DFT results

* AgDyO$_{2}$ [I4$_{1}$/amd]: HSE03 magnetic moment 1.25 μB per atom
* Fe7Ge4 [P-6m2]: rev-vdW-DF2 magnetic moment 1.14 μB per atom
* Mn5FeGe2 [Amm2]: PBEsol magnetic moment 1.15 μB per atom
* FeCoNi [P3m1], uniaxial ε_[0001] = +3%, ε$_{⊥}$ = 0: PBEsol magnetic moment 1.58 μB per atom; vs measured: unstrained Fe0.333Co0.333Ni0.333 (alloy, Fm-3m): saturation moment per atom = 1.702 μB (5 K, SQUID magnetometry)
* Bi$_{2}$RuFeO$_{6}$ [R3], ε_[0001] = +1.6%, uniaxial: PBEsol magnetic moment 0.49 μB per atom
* Mn$_{2}$Ni$_{4}$ZnGe [C2/m]: WC magnetic moment 0.99 μB per atom
* fcc Fe: PBEsol (remark: not the ground state) magnetic moment 0.00 μB per atom; vs measured: Fe (fcc, Fm-3m): saturation moment per atom = 2.5 μB (film, metastable fcc, epitaxial, high-spin, lattice constant 3.65 A)
* HfV3O8 [Pm]: PBE magnetic moment 0.25 μB per atom
* FePd [R-3m]: r2SCAN magnetic moment 1.68 μB per atom; vs measured: FePd (alloy, Fm-3m): saturation moment per atom = 1.685 μB (magnetic induction)
* Hg2CoNb2O8 [C2/c]: r2SCAN magnetic moment 0.23 μB per atom
* L12-ordered PtFe$_{3}$: PBEsol magnetic moment 2.06 μB per atom; vs measured: saturation moment per atom = 2.24 μB (Cu3Au type, 0 K, ordered state)
* MnTa2W2Cr [C2/m]: PBE magnetic moment 0.20 μB per atom
* Zr3Co3Ge2Si [P-6]: revPBE magnetic moment 0.08 μB per atom
* Na$_{2}$MgMn$_{3}$O$_{8}$ [R-3m]: LDA magnetic moment 0.64 μB per atom
* MnTe [P63/mmc]: HSEsol magnetic moment 0.00 μB per atom
* LiVNBr [P-6m2], at p = 4 GPa: PBE+D3(BJ) magnetic moment 0.10 μB per atom
* Pt$_{2}$RuIrSi$_{4}$ [Pm], at p = 12 GPa: PBE magnetic moment 0.02 μB per atom
* EuSc2O4 [Pnma]: PBE+U magnetic moment 1.00 μB per atom
* TiReTe4 [P-6m2], at 3 GPa: PBE magnetic moment 0.06 μB per atom
* FeCo2Mn [C2/m]: PBEsol magnetic moment 2.02 μB per atom
* LiMnO2 [P-1]: HSE06 magnetic moment 0.00 μB per atom
* CdCu4O5 [Cm]: PBE magnetic moment 0.00 μB per atom
* Na2Mn2PAs [P4mm], spins alternating (001) planes: AM05 magnetic moment 0.00 μB per atom
* MgCd$_{2}$CoO$_{4}$ [Cm], ε_[001] = -4.5%, uniaxial: r2SCAN magnetic moment 0.00 μB per atom